Simulation summary

cubic caesium calcium chloride, on the r2SCAN+rVV10 structure by CAM-B3LYP -> calculated least direct gap 9.99 eV
Cu2O2Pb [C2/c], on the r2SCAN structure by hybrid DFT (HSE06) -> calculated band gap 1.6 eV; vs experimental value: band gap 1.7 eV (powder, optical measurement)
V2AlC MAX phase [P63/mmc] by revPBE (remark: without LO-TO splitting) -> highest zone-center phonon frequency 686 cm-1
NaCl-type calcium monotelluride, on the r2SCAN+rVV10 structure by G0W0 from r2SCAN -> calculated least direct gap 4.45 eV
Cd4P2I3 [Pbca], on the r2SCAN+rVV10 structure by G0W0 from r2SCAN -> calculated least direct gap 2.52 eV
Se4Sn2Sr [Fdd2], on the r2SCAN+rVV10 structure by LC-ωPBE (remark: it relaxed far from the starting structure) -> calculated band gap 6.1 eV
S4Tm2Zn [Pnma] by revTPSS (remark: 4f levels left out) -> calculated least direct gap 2.41 eV; vs experimental value: band gap 3.6 eV (olivine type)
galena (lead monosulfide) [Fm-3m], on the r2SCAN+rVV10 structure by DD-r2SCANH -> calculated least direct gap 0.86 eV; vs experimental value: smallest direct gap 0.41 eV (rocksalt, 300 K, direct)
B2 caesium bromide by r2SCAN+D3 (remark: without LO-TO splitting) -> highest zone-center phonon frequency 74 cm-1; vs experimental value: highest zone-centre phonon 76.39 cm⁻¹ (measured phonon dispersion)
wurtzite cadmium(II) selenide, on the r2SCAN+rVV10 structure by PBE0 -> calculated band gap 2.2 eV; vs experimental value: band gap 1.8 eV (hexagonal)
sodium nitrite [Imm2] by vdW-DF2 (remark: without LO-TO splitting) -> highest zone-center phonon frequency 1245 cm-1; vs experimental value: highest zone-centre phonon 1327 cm⁻¹ (powder, Raman)
AsBrHg3S4 [P63mc] by BLYP (remark: it relaxed far from the starting structure) -> volume 57 Å³/atom
1T-platinum disulphide by SCAN -> calculated band gap 1.3 eV; vs experimental value: band gap 0.95 eV
stannic fluoride [I4/mmm] by vdW-DF2 -> formation energy -2.5 eV/atom; vs experimental value: formation enthalpy -1188 kJ/mol (298.15 K)
lawsonite (CaAl2Si2O7(OH)2·H2O) [Cmcm] by rev-vdW-DF2 -> volume 9 Å³/atom; vs experimental value: volume 8.88 Å³/atom (295 K, diffraction)
spinel iron thiochromite [Fd-3m] by BEEF-vdW -> net magnetic moment 0.3 μB/atom; vs experimental value: saturation moment per atom 0.227 μB (spinel)